ZrSi (Cmmm)
functional: MACE-MPA-0 (machine-learned potential)
remark: without LO-TO splitting
highest phonon wavenumber at q = 0 (without LO–TO splitting): 310 cm-1

VWSe4 (Cmmm)
functional: MACE-MPA-0 (machine-learned potential)
remark: without LO-TO splitting
highest phonon wavenumber at q = 0 (without LO–TO splitting): 230 cm-1

AlGaIn2O6 (Cm)
functional: MACE-MPA-0 (machine-learned potential)
remark: without LO-TO splitting
highest phonon wavenumber at q = 0 (without LO–TO splitting): 723 cm-1

ordered Ge0.375Si0.625 (Cmm2), +1.6% uniaxial strain along [010], other dimensions held
functional: Tersoff (force field)
remark: without LO-TO splitting
highest phonon wavenumber at q = 0 (without LO–TO splitting): 508 cm-1

Zn3SeTe2 (P3m1)
functional: PET-OMat-S+D3(BJ) (machine-learned potential)
remark: without LO-TO splitting
highest phonon wavenumber at q = 0 (without LO–TO splitting): 230 cm-1

AlInNSb (P3m1)
functional: PBE
remark: without LO-TO splitting
highest phonon wavenumber at q = 0 (without LO–TO splitting): 646 cm-1

La3SiI5 (P-1)
functional: PET-OMAD-S (machine-learned potential)
remark: without LO-TO splitting
highest phonon wavenumber at q = 0 (without LO–TO splitting): 556 cm-1

CaCuOTe (Pmmm)
functional: MACE-MPA-0 (machine-learned potential)
remark: without LO-TO splitting
highest phonon wavenumber at q = 0 (without LO–TO splitting): 345 cm-1

Ti2LaKO6 (Fm-3m)
functional: MACE-MPA-0 (machine-learned potential)
remark: without LO-TO splitting
highest phonon wavenumber at q = 0 (without LO–TO splitting): 826 cm-1

SnSi7 (R3), on the lattice of GeSi7
functional: CHGNet 0.3.0 (machine-learned potential)
remark: without LO-TO splitting
highest phonon wavenumber at q = 0 (without LO–TO splitting): 366 cm-1

hcp Co
functional: AM05
remark: without LO-TO splitting
highest phonon wavenumber at q = 0 (without LO–TO splitting): 273 cm-1

CrCl3, ultrathin sheet, on the lattice of CrBr3
functional: r²SCAN
remark: without LO-TO splitting
highest phonon wavenumber at q = 0 (without LO–TO splitting): 357 cm-1

Al2PAs (R3m)
functional: PBEsol
remark: without LO-TO splitting
highest phonon wavenumber at q = 0 (without LO–TO splitting): 416 cm-1

c-BAs, +1.12% shear strain between [001] and [110]
functional: PET-OMat-S (machine-learned potential)
remark: without LO-TO splitting
highest phonon wavenumber at q = 0 (without LO–TO splitting): 690 cm-1
experimental value: unstrained BAs (zinc blende, F-43m): highest zone-centre phonon 698 cm⁻¹ (single crystal, 294 K, Raman spectroscopy)

BN (Fmm2), +3% biaxial strain in the (010) plane
functional: LDA
remark: without LO-TO splitting
highest phonon wavenumber at q = 0 (without LO–TO splitting): 1253 cm-1
experimental value: unstrained BN (hexagonal, AA' stacking, P63/mmc): highest zone-centre phonon 1367 cm⁻¹ (infrared spectroscopy)

MoZrS4 (P-6m2), -2.4% biaxial strain in the (0001) plane
functional: GFN1-xTB (tight binding)
remark: doubtful: it relaxed to a cell whose proportions differ from the given one's by over 8%; without LO-TO splitting
highest phonon wavenumber at q = 0 (without LO–TO splitting): 383 cm-1

TaLi3Se2Te2 (Cmm2)
functional: PET-OMat-S (machine-learned potential)
remark: without LO-TO splitting
highest phonon wavenumber at q = 0 (without LO–TO splitting): 364 cm-1

LiInO2 (P-6m2)
functional: PBE
remark: without LO-TO splitting
highest phonon wavenumber at q = 0 (without LO–TO splitting): 602 cm-1

HfSn2N4 (Pm)
functional: PET-OMat-S (machine-learned potential)
remark: without LO-TO splitting
highest phonon wavenumber at q = 0 (without LO–TO splitting): 795 cm-1

ordered Sn0.5Ge0.5 (C2/m), +4.5% biaxial strain in the (010) plane
functional: GFN1-xTB (tight binding)
remark: without LO-TO splitting
highest phonon wavenumber at q = 0 (without LO–TO splitting): 208 cm-1

rock-salt InTe
functional: PBE+D3(BJ)
remark: without LO-TO splitting
highest phonon wavenumber at q = 0 (without LO–TO splitting): 88 cm-1

W2Ta2CN (P2/m)
functional: MACE-MPA-0 (machine-learned potential)
remark: without LO-TO splitting
highest phonon wavenumber at q = 0 (without LO–TO splitting): 498 cm-1

GaAlO3 (R3c), -3% uniaxial strain along [0001]
functional: PBE
remark: without LO-TO splitting
highest phonon wavenumber at q = 0 (without LO–TO splitting): 703 cm-1

InP (P63mc), on the lattice of InAs
functional: PBEsol+D3(BJ)
remark: without LO-TO splitting
highest phonon wavenumber at q = 0 (without LO–TO splitting): 295 cm-1
experimental value: unstrained InP (zinc blende (B3), F-43m): highest zone-centre phonon 306.9 cm⁻¹ (confocal micro-Raman)